DFT results

With RPBE, we obtain for B1 YN a computed smallest direct gap of 0.556 eV. As measured, it has a smallest direct gap of 1.45 eV (powder, optical absorption edge).
Calculations on CdAlGaS4 in I-4 with PET-OMAD-S (machine-learned potential) yield a formation energy of -0.84 eV/atom.
Calculations on the (100) surface of CuTiGe in Cmcm (7.5 Å film) with GGA-PBE yield a surface energy of 1.61 J/m2.
Calculations on monoclinic Sc5InN6 in C2/m with GGA-PBE (remark: doubtful: it includes the strain energy of another functional's geometry) yield a formation energy of -1.74 eV/atom.
With HSE, we obtain for germanium substituting for nitrogen in orthorhombic Si2N2O in Cmc21 (1 in 16) a computed widest gap near the Fermi level of 2.704 eV, a computed gap between filled and empty levels of 2.077 eV, a net spin moment of the cell of 1 μB and a largest spin moment on one atom of 0.380 μB.
Calculations on monoclinic Sc2AlIn3N6 in Cm with GGA-PBEsol yield a volume of 14.1 Å³/atom.
With GGA-PBEsol, we obtain for a (11-20) slab of hexagonal Ag2O in P-3m1 (6.2 Å film) a work function of 4.99 eV.
With GGA-PBE, we obtain for the (110) surface of TaW2Mo2 in I4/mmm (6.8 Å film) a density of states within about 0.2 eV of the Fermi level of 1.000 states/eV per atom.